## Ge2BiSb3Te8 (P1, no. 1), neutral Cu at an interstitial site (Cu_i), 28-atom cell, from the pure elements
LDA results
remark: doubtful: it includes the strain energy of another functional's geometry
energy of formation: 0.5 eV

## WMo3N4 (P-3m1, no. 164)
PBEsol results
near-Fermi-level density of states (DOS, window half-width ≈ 0.4 eV): 0.413 states/eV per atom

## Li2PdAl (F-43m)
PBE results
unit-cell edge length a: 6.102 Å
lab value: a = 6.033 Å (diffraction)

## Ga4TeSe2S (P2/m, no. 10), 2D sheet, 2 layers
PBE+D3(BJ) results
ionization energy: 5.2 eV

## SbNbS4 (P-6m2, no. 187), Sn substituting for Nb (Sn_Nb), 1 in 4
PBE+D3(BJ) results
energy of substitution: 3.4 eV

## Sn2S3Se (Imm2, no. 44), Cl substituting for Se (Cl_Se), 1 in 4
r2SCAN results
unit-cell edge length a: 7.394 Å
b-axis lattice constant: 7.534 Å
unit-cell edge length c: 10.55 Å
average bond length at the dopant site (3 nearest neighbors): 2.791 Å
relative change in mean atomic volume: -0.322 %

## Sn4S5Te2Se (Pm, no. 6)
PBE+D3(BJ) results
volume per atom: 25 Å^3/atom

## SnSi3C4 (P3m1, no. 156), (11-20) facet, 8.0 Å film
PBEsol results
electron affinity: 4.6 eV

## B1 CaSe, (110) facet, 8.3 Å film
r2SCAN results
surface energy σ: 0.9 J/m2

## KMgP (P4/nmm, no. 129), Ba substituting for K (Ba_K), 1 in 8
PBEsol results
energy of substitution: 0.3 eV

## TlInS2-II (R-3m), neutral Tl vacancy, 28-atom cell, from the pure elements
PBE results
remark: doubtful: it includes the strain energy of another functional's geometry
energy of formation: 0.8 eV

## In3As2Sb (P3m1, no. 156), neutral antisite As on the Sb sublattice (As_Sb), 24-atom cell
PBEsol results
mean outward NN displacement Δr around the defect: -0.121 Å
maximum atomic displacement in the host lattice: 0.145 Å

## PtCuSn2 (Pnnm), (010) surface, 3.5 Å film
PBEsol results
surface energy σ: 1.0 J/m2

## CoP (Pnma, no. 62), Cu substituting for Co (Cu_Co), 1 in 16
LDA results
near-Fermi-level density of states (DOS, window half-width ≈ 0.4 eV): 0.515 states/eV per atom

## omega-WB2
rev-vdW-DF2 results
near-Fermi-level density of states (DOS, window half-width ≈ 0.4 eV): 0.284 states/eV per atom

## Pb5S3Se2 (C2/m, no. 12)
PBE results
computed maximum bandgap in the neighbourhood of the Fermi energy: 0.357 eV
computed energy separation between the highest filled and lowest empty states: 0.357 eV

## In2AlP2As (P3m1, no. 156), (11-20) facet, 6.2 Å film
rev-vdW-DF2 results
electron affinity: 4.8 eV

## TlGaSSe, neutral Se-site vacancy (V_Se) in a sheet, 36-atom cell
SCAN results
remark: doubtful
electron affinity: 4.7 eV

## Mg6Zn2BN (P4/mmm), neutral B-on-Zn antisite, 40-atom cell, from the pure elements
r2SCAN+rVV10 results
remark: doubtful
energy of formation: 1.6 eV

## Ta2NbC3 (P-3m1, no. 164), (10-10) facet, 8.2 Å film
r2SCAN results
work function: 4.2 eV

## InCu7O4 (P2/m, no. 10), neutral Cu-site vacancy (V_Cu) (site 4 of 4), 24-atom cell
PBE results
mean outward NN displacement Δr around the defect: 0.077 Å
maximum atomic displacement in the host lattice: 0.305 Å

## Ca2PI (R-3m, no. 166), (11-20) facet, 12.9 Å film
r2SCAN results
surface energy σ: 0.8 J/m2

## TiIn3O6 (R3, no. 146)
PBE+rVV10L results
remark: doubtful: it includes the strain energy of another functional's geometry
formation enthalpy: -1.9 eV per atom

## rhombohedral GeSe
PBEsol results
single-crystal elastic constant C44: 43.00 GPa
Poisson's ratio from the Hill-averaged bulk and shear moduli: 0.231
longitudinal wave velocity of the polycrystalline aggregate: 4.102 km/s
polycrystalline transverse sound velocity: 2.427 km/s
ΘD (elastic): 286.6 K